DFT results

S1 Ta9 (space group P4/mmm) by r²SCAN+D4 => energy of formation -0.06 eV per atom
HfNi (space group Pnma) by DFT-r2SCAN => energy of formation -0.49 eV per atom [experimental value: HfNi (Cmcm): formation enthalpy = -96.7 kJ/mol (by direct synthesis calorimetry)]
N2 O2 Si5 (space group P21) by DFT-r2SCAN => energy of formation -1.37 eV per atom
Sr2Ge5N8 (space group Pmn21) by DFT-PBEsol => energy of formation -0.46 eV per atom
Al1 Nd1 Ni1 (space group Pnma) by DFT-r2SCAN => energy of formation -0.51 eV per atom
Be1 O4 Zn3 (space group I-42m) by DFT-r2SCAN => energy of formation -1.93 eV per atom
CdGa2O4 (cadmium gallium oxide) (space group R-3m) by DFT-r2SCAN => energy of formation -1.74 eV per atom [experimental value: CdGa2O4 (Fd-3m): formation enthalpy = -1355 kJ/mol (298 K)]
B2 Nd1 O6 Sc1 (space group R-3) by DFT-r2SCAN => energy of formation -3.27 eV per atom